Task: estimate the r²SCAN result for a (10$\bar{1}$4)-oriented surface of lutetium scandium nitride (LuScN$_{2}$) (R$\bar{3}$m).
Answer: ionisation energy 3.42 eV

Q: What does r²SCAN give for the (001) surface of Pb2HfF8 (C2/m)?
A: The ionisation energy is 7.12 eV.

Q: What does r²SCAN give for a (010)-oriented surface of potassium lutetium zinc selenide (KLuZnSe$_{3}$) (Cmcm)?
A: The ionisation energy is 3.25 eV.

Q: What does r²SCAN give for FO$_{5}$TiTlW(010) (Ima2)?
A: The ionisation energy is 7.61 eV.

Task: estimate the r²SCAN result for CsTmSiS4 (001) (No. 19) (remark: 4f levels left out).
Answer: ionisation energy 3.84 eV

Task: estimate the r2SCAN+rVV10 result for ordered BeTe$_{0.5}$Se$_{0.5}$(102) (I$\bar{4}$2d).
Answer: ionisation energy 5.83 eV

Q: What does r²SCAN give for Ag$_{2}$CdS$_{2}$Se$_{2}$Si(100) (C2)?
A: The ionisation energy is 5.16 eV.

Q: What does r²SCAN give for bismuth indate(110) (Pna2$_{1}$)?
A: The ionisation energy is 5.64 eV.

Task: estimate the r2SCAN+rVV10 result for β-vanadium pentoxide(001).
Answer: ionisation energy 9.09 eV

Task: estimate the r2SCAN+U result for the (010) surface of Ca2NiWO6 (P21/c).
Answer: ionisation energy 6.49 eV

Task: estimate the r²SCAN result for B$_{2}$GaO$_{6}$Sc(10$\bar{1}$4) (R$\bar{3}$).
Answer: ionisation energy 7.35 eV

Q: What does r²SCAN give for cubic lead titanate(100) (Pm$\bar{3}$m)?
A: The ionisation energy is 5.61 eV.
Experiment gives PbTiO3 (P4mm) an ionisation energy of 6.9 eV (valence band maximum relative to vacuum).

Q: What does r2SCAN+rVV10 give for hexagonal antiperovskite Ba$_{3}$NSb(10$\bar{1}$0)?
A: The ionisation energy is 3.26 eV.

Q: What does r²SCAN give for the (30-1) surface of Mg2Si2As3P (C2)?
A: The ionisation energy is 5.40 eV.

Q: What does r²SCAN give for β-zinc oxalate(001)?
A: The ionisation energy is 7.74 eV.

Q: What does r²SCAN give for I$_{6}$O$_{18}$RbTl$_{3}$(001) (P$\bar{1}$)?
A: The ionisation energy is 6.44 eV.

Task: estimate the r²SCAN result for GeSc$_{2}$Te$_{4}$(100) (C2/m).
Answer: ionisation energy 4.95 eV

Q: What does r²SCAN give for a (101)-oriented surface of barium tin oxide (Ba$_{3}$SnO$_{5}$) (I4/mcm)?
A: The ionisation energy is 4.33 eV.

Task: estimate the r2SCAN+U+rVV10 result for the (110) surface of α-MnMoO4-type CrVO4 (C2/m).
Answer: ionisation energy 6.33 eV

Q: What does r2SCAN+U give for Rh2O3(II)-type ferric oxide(100) (Pbcn)?
A: The ionisation energy is 5.84 eV.
Experimentally, Fe2O3 (hematite (alpha, corundum type), R-3c) has an ionisation energy of 6.6 eV (film, photoelectron spectroscopy).

Task: estimate the r2SCAN+U result for a (21$\bar{1}$)-oriented surface of yttrium iron chromium oxide (Y$_{2}$FeCrO$_{6}$) (P2$_{1}$/c).
Answer: ionisation energy 5.67 eV

Task: estimate the r2SCAN+U+rVV10 result for a (310)-oriented surface of titanium vanadium oxide (Ti$_{2}$VO$_{5}$) (C2/c).
Answer: ionisation energy 4.48 eV

Q: What does r2SCAN+rVV10 give for a (100)-oriented surface of barium erbium telluride (BaEr$_{2}$Te$_{4}$) (Pnma) (remark: 4f levels left out)?
A: The ionisation energy is 4.47 eV.

Q: What does r²SCAN give for a (100)-oriented surface of niobium vanadium oxide (NbVO$_{5}$) (Pnma)?
A: The ionisation energy is 8.55 eV.

Task: estimate the r²SCAN result for a (130)-oriented surface of rubidium samarium copper selenide (RbSm$_{2}$CuSe$_{4}$) (Cmcm) (remark: 4f levels left out).
Answer: ionisation energy 4.43 eV

Task: estimate the r2SCAN+rVV10 result for AsSSc(100) (Pnma).
Answer: ionisation energy 5.83 eV

Q: What does r2SCAN+rVV10 give for a (001)-oriented surface of sodium gallium phosphide (NaGaP) (C2/m)?
A: The ionisation energy is 2.07 eV.

Q: What does r²SCAN give for the (100) surface of BaBi2O4 (C2/m)?
A: The ionisation energy is 4.98 eV.

Task: estimate the r2SCAN+rVV10 result for a (010)-oriented surface of titanium selenide (TiSe$_{5}$) (Cmcm).
Answer: ionisation energy 4.89 eV

Q: What does r²SCAN give for MgO$_{4}$Te(011) (P2$_{1}$/c)?
A: The ionisation energy is 8.01 eV.

Q: What does r2SCAN+U give for CuFNbO$_{3}$(110) (P$\bar{1}$)?
A: The ionisation energy is 8.47 eV.

Task: estimate the r²SCAN result for the (010) surface of Ba2Y2O5 (Pbam).
Answer: ionisation energy 4.21 eV